Calculated properties

monoclinic Cu₂ZnGeSe₃Te in Cm by PET-OMat-S (machine-learned potential) => ΔHf -0.31 eV per atom
tetragonal Fr₂KH₃ in I4/mmm by DFT (PBEsol) => Debye characteristic temperature from elastic data 143.7 K
tetragonal Na₂Mg₂PAs in P4mm by r2SCAN meta-GGA => computed E_gap 1.99 eV
L10 TiAl by PET-MAD-S 1.6 (machine-learned potential) => mean atomic volume 16.1 Å³ per atom
Nb3Au in Pm-3n, +3% biaxial strain in the (111) plane, other dimensions held by HISS => computed E_gap 0.00 eV; vs experiment: unstrained Nb3Au (Pm-3n): band gap 0 eV (a metal, no gap)
cubic Mn₃Si in Pm3̄m by HISS => electronic density of states near the Fermi level (within about 0.2 eV) 0.476 states/eV per atom, near-EF spin polarization -46.74 %, largest on-site spin moment 4.466 μB; vs experiment: Mn3Si (DO3, Fm-3m): ordered moment 1.72 μB (for Mn, B site)
monoclinic Ag₂Al₂SSe₃ in C2 by r2SCAN meta-GGA => ΔHf -0.79 eV per atom
orthorhombic Na₂Pd₃O₄ in Immm, +2% uniaxial strain along [001] by optB88-vdW => computed smallest valence-to-conduction band gap at the same k-point 0.292 eV